compound & symmetry & experiment & theory & result \\
\hline
AgCd2InS4 & I-4 & - & HSE06 hybrid DFT & calculated direct gap E_g^dir 1.72 eV \\
rhombohedral GeTe & - & - & HSE06 hybrid DFT & calculated direct gap E_g^dir 1.09 eV \\
thorium protactinium oxide Th2Pa2O9 & P-3m1, No. 164 & - & HSE06 hybrid DFT & calculated direct gap E_g^dir 4.73 eV \\
HfSi2O6 & Pbcn & - & r2SCAN meta-GGA & calculated direct gap E_g^dir 6.26 eV \\
copper magnesium niobium telluride Cu4MgNb2Te8 & C222, No. 21 & - & HSE06 hybrid DFT & calculated direct gap E_g^dir 1.46 eV \\
CuPt-ordered In0.5Ga0.5Sb & R3m, No. 160 & In0.5Ga0.5Sb (alloy, F-43m): band gap 0.43 eV & HSE06 hybrid DFT & calculated direct gap E_g^dir 0.16 eV \\
Cs2MgGeTe4 & Fddd, No. 70 & - & HSE06 hybrid DFT & calculated direct gap E_g^dir 1.66 eV; calculated E_g (with SOC) 1.58 eV \\
MgNb2O6 & P42/mnm & MgNb2O6 (Pbcn): optical gap 4.2 eV (single crystal, 15 K, optical absorption edge) & HSE06 hybrid DFT & calculated direct gap E_g^dir 3.62 eV; calculated E_g (with SOC) 3.58 eV \\
strontium lanthanum titanium nitride SrLaTiN3 & C2/c, No. 15 & - & HSEsol & calculated direct gap E_g^dir 2.90 eV; calculated density 5.44 g/cm3; decomposition energy ΔE_d (compound minus competing phases) -10 meV atom⁻¹ \\
Be2SiTe4 & I-42m, No. 121 & - & HSE06 hybrid DFT & calculated direct gap E_g^dir 1.82 eV \\
BiSbTe2Se & R3m & - & HSE06 hybrid DFT & calculated direct gap E_g^dir 0.79 eV \\
Al2N3H3 & Cmc21 & - & r2SCAN meta-GGA & calculated direct gap E_g^dir 4.06 eV \\